| formula | space group | measured | method | result |
|---|---|---|---|---|
| orthorhombic Bi2O5Si | Cmc21 | - | DFT-HSE06 | computed minimum direct energy gap 4.06 eV; computed E_g (with SOC) 3.73 eV; density ρ 7.74 g/cm³; formation energy with respect to competing phases 22 meV per atom |
| orthorhombic CsCuO | Cmcm | - | DFT-HSE06 | computed minimum direct energy gap 2.27 eV; computed E_g (with SOC) 2.24 eV |
| tetragonal BC4N4Tl | I41/a | - | DFT-r2SCAN | computed minimum direct energy gap 5.46 eV; computed E_g (with SOC) 5.16 eV |
| tetragonal AlNbO4 | P-421m | - | DFT-HSE06 | computed minimum direct energy gap 3.72 eV |
| rhombohedral ordered Hg0.2Cd0.8S | R3m | - | DFT-HSE06 | computed minimum direct energy gap 1.54 eV |
| GaAlO3 | R32 | GaAlO3 (alloy, R-3c): band gap 6.45 eV (film, XPS energy-loss onset) | DFT-HSE06 | computed minimum direct energy gap 6.18 eV |
| tetragonal B2C2Ca | I4/mcm | - | DFT-HSE06 | computed minimum direct energy gap 1.66 eV |
| tetragonal CuNaO | I4/mmm | - | DFT-HSE06 | computed minimum direct energy gap 2.81 eV |
| sulvanite-type Cu3S4Ta | - | band gap 2.75 eV (powder, optical measurement) | DFT-HSE06 | computed minimum direct energy gap 3.44 eV; computed E_g (with SOC) 2.89 eV |
| alpha-quartz-type GaAsO4 | P3121 | - | DFT-HSE06 | computed minimum direct energy gap 5.49 eV |
| ZnAl2Te4 | I-42m | - | DFT-HSE06 | computed minimum direct energy gap 2.27 eV; computed E_g (with SOC) 1.92 eV |
| BiMg2O2(AsO4) | Cmcm | - | DFT-HSE06 | computed minimum direct energy gap 4.86 eV; density ρ 5.41 g/cm³; formation energy with respect to competing phases 7 meV per atom |